DFT results

DFT-PBEsol gives Ta2MnPd9 [I4/mmm] (-2.4% uniaxial strain along [100]) (remark: not the ground state) a net magnetization of 0.41 μB/atom. DFT (r2SCAN) gives Mn3Fe2Co2 [R3m] (+1% biaxial strain in the (0001) plane, other dimensions held) a density of electronic states g(E) within roughly 0.2 eV on either side of the Fermi level of 1.457 states/eV per atom, a strain energy per atom of 4.810 meV/atom and an average in-plane normal stress (+ tensile, − compressive) of 7.340 GPa. rev-vdW-DF2 predicts that SiSSe [I-4m2] has a volume per atom of 23.0 Å^3/atom. hybrid DFT (HSE06) predicts that AuAlS₂ [P4₂/m] has a C33 of 61.42 GPa, a C44 of 5.34 GPa, a νH of 0.197, a longitudinal acoustic velocity (polycrystalline average) of 1.984 km s⁻¹, a polycrystalline transverse sound velocity of 1.219 km s⁻¹ and an elastic-constant Debye temperature TD of 129.7 K. DFT (LDA) predicts that C₁₀H₈Br₂Cl₂N₂Pd [P-1] has a calculated lowest direct bandgap of 2.226 eV. DFT (r2SCAN) predicts that GaAsO₄ [P2₁/c] has a hole effective mass (harmonic mean over directions) of 1.379 mₑ, a Voigt–Reuss–Hill shear modulus of 131.1 GPa, a Young's modulus (Voigt–Reuss–Hill average) of 329.1 GPa, a νH of 0.255 and a longitudinal acoustic velocity (polycrystalline average) of 8.112 km s⁻¹. DFT (LDA) predicts that TiAgCoCu [Pmmm] has a calculated energy gap of 0.00 eV. DFT-PBEsol gives RhAs [Pnma] (+0.8% uniaxial strain along [001]) a volume per atom of 15.4 Å^3/atom. When unstrained RhAs (Pnma) is measured, the volume is 15.09 Å³/atom (diffraction). DFT (r2SCAN) gives CuCdAlSe₃ [Cm] a mass per unit volume of 5.105 g cm⁻³, an average nearest-neighbor distance of 2.430 Å, a lattice parameter a of 13.47 Å, a b-axis length of 4.042 Å, a length of lattice vector c of 5.815 Å and a β (conventional cell) of 115.4 °. PET-OMat-S (machine-learned potential) predicts that Mg₃Cd₂Zn₃O₈ [Cm] has a volume per atom of 13.4 Å^3/atom. DFT (r2SCAN) predicts that ScHfP [P4/nmm] has a mass per unit volume of 7.540 g cm⁻³, an average nearest-neighbor distance of 2.725 Å, a lattice parameter a of 3.932 Å, a length of lattice vector c of 7.248 Å and a P-site bond length averaged over the 9 nearest neighbours of 2.799 Å. MACE-MPA-0+D3(BJ) (machine-learned potential) predicts that Ca₂Al₂Te₅ [P-3m1] has a ΔHf of -0.90 eV/atom. DFT (r2SCAN) gives TiSi4C5 [R3m] (+1% uniaxial strain along [1-100]) a volume per atom of 10.9 Å^3/atom. hybrid DFT (HSE06) gives PtZnPb₂O₆ [R3] (R3 chemical order, 47% hetero-pairs) a calculated energy gap of 0.00 eV. DFT-PBEsol predicts that Hf₂Zr₂CrN₅ [Immm] (non-spin-polarized) has a volume per atom of 11.0 Å^3/atom. optPBE-vdW predicts that Ti6Ga2C [Fm-3m] has a ΔHf of -0.46 eV/atom. DFT-PBEsol predicts that InCuSe [R-3m] has a calculated energy gap of 0.00 eV. MACE-MPA-0 (machine-learned potential) gives ZnB₂O₄ [I4/m] a min. optical phonon freq. at Γ (imag. as negative) of 155.7 1/cm. SevenNet-l3i5 (machine-learned potential) gives Cs₃KF₄ [R3m] a bulk elastic modulus of 17 GPa. DFT (r2SCAN) predicts that CsCl-type InLa [Pm-3m] has a density of electronic states g(E) within roughly 0.2 eV on either side of the Fermi level of 0.456 states/eV per atom, an average Fermi velocity of 4.149 10⁵ m/s, a Voigt–Reuss–Hill shear modulus of 22.25 GPa, a Young's modulus (Voigt–Reuss–Hill average) of 58.37 GPa, a C11 of 63.61 GPa and a C12 of 45.68 GPa. DFT-PBEsol gives Sr₂CoB₂O₆ [C2/m] (+3% equibiaxial strain in (001), other strain components zero) an average nearest-neighbor distance of 1.679 Å, a shortest B nearest-neighbour distance of 1.379 Å and a maximum distance from B to its first-shell neighbors of 1.408 Å. hybrid DFT (HSE06) predicts that Mg₂CdSnSe₄ [Pmm2] (using the Mg₂PbSnSe₄ cell parameters) has a calculated energy gap of 0.00 eV. PET-OMat-S (machine-learned potential) gives Mn3FeCo2Ni6 [Pmm2] (-1% biaxial strain in the (001) plane) a strain energy per atom of 2.406 meV/atom and an average in-plane normal stress (+ tensile, − compressive) of -3.411 GPa. DFT-PBEsol gives HfTiZr₂Co₂Si₆ [Cm] a mass per unit volume of 6.351 g cm⁻³, an average nearest-neighbor distance of 2.556 Å, a lattice parameter a of 7.382 Å, a b-axis length of 7.340 Å, a length of lattice vector c of 6.959 Å and a β (conventional cell) of 105.4 °. DFT (r2SCAN) predicts that V₂MoGe₆ [C222] has a volume per atom of 14.6 Å^3/atom. DFT (r2SCAN) predicts that Cu₂SiSe₃ [P2₁/c] has a volume per atom of 20.7 Å^3/atom. DFT-PBEsol predicts that Sr₂ZrRuO₆ [I4/m] has a net magnetization of 0.20 μB/atom. LAK predicts that PbO [Fm-3m] (using the BaO cell parameters) has a calculated energy gap of 0.49 eV. In the lab, unstrained PbO (phase not stated) shows a band gap of 2.0 eV. r2SCAN+D3(BJ) gives C₁₀H₁₅N₃S₈ [P1] a ΔHf of -0.05 eV/atom. DFT-PBEsol gives Ti₃Si₂GeN₈ [Cm] (pressurized to 10 GPa) an electron effective mass of 0.81 mₑ. DFT-PBEsol gives Lu₂S₃ [Pnma] (+1% [001] uniaxial strain) a hole effective mass (harmonic mean over directions) of 0.517 mₑ, a strain energy per atom of 0.437 meV/atom and a uniaxial tensile stress (negative in compression) of 0.830 GPa. MACE-MPA-0 (machine-learned potential) gives Mo₄RhPt₂Ni [Amm2] (remark: without LO-TO splitting) a highest Γ-point phonon frequency of 176 1/cm.